ordered HfSe₀.₅Te₁.₅ (space group P3m1, no. 156)
functional: r2SCAN+rVV10
N(E) within ~0.4 eV of EF: 0.218 states/eV per atom

Ge₂Hf₃SiN₈ (space group Pm, no. 6)
functional: PBEsol
remark: doubtful
E_form: -0.90 eV atom⁻¹

half-Heusler LiZnAs
functional: LDA
signed birefringence (nε − nω): 0.000

SnPbTe₂ (space group P4/nmm, no. 129), neutral Pb antisite on the Te site (Pb_Te) (next to 5 Pb and 1 Sn), 32-site supercell, all Δμ = 0 relative to the elemental phases
functional: PBEsol
defect formation energy: 1.95 eV

4H-ZnS (space group P63mc), (11-20) surface, 7.7 Å film
functional: RPBE
conduction band minimum below the vacuum level: 3.14 eV
measured: ZnS (phase not stated): electron affinity 3.8 eV

PtCu4 (space group R-3m), (10-11) surface, 9.1 Å film
functional: PBEsol
E_surf: 1.91 J m⁻²

In₂Al₂SeS₅ (space group C2, no. 5)
functional: PBEsol
S–neighbour distance averaged over the 4 closest atoms: 2.537 Å
Se–neighbour distance averaged over the 4 closest atoms: 2.595 Å

KF (space group Fm-3m), (110) surface, 3.8 Å film
functional: PW91
remark: doubtful: it includes the strain energy of another functional's geometry
E_surf: 0.34 J m⁻²

MgCd₂ZnS₂O₂ (space group Amm2, no. 38)
functional: PBE+D3(BJ)
ω_max(Γ) of the simulation cell: 548.8 1/cm

CaMg2Sb2 (space group P-3m1), (0001) surface, 22.4 Å film
functional: PBE+D3(BJ)
remark: doubtful: it includes the strain energy of another functional's geometry
E_surf: 0.75 J m⁻²

NiSi2 (space group Fm-3m), (111) surface, 9.3 Å film
functional: PBEsol
vacuum work function: 4.52 eV
measured: NiSi2 (Fm-3m): work function 5.03 eV

ReSSe (space group P3̄m1, no. 164)
functional: optB88-vdW
calculated energy gap: 0.00 eV
measured: ReSSe (alloy, P-1): optical gap 1.39 eV (exciton peak in optical absorption)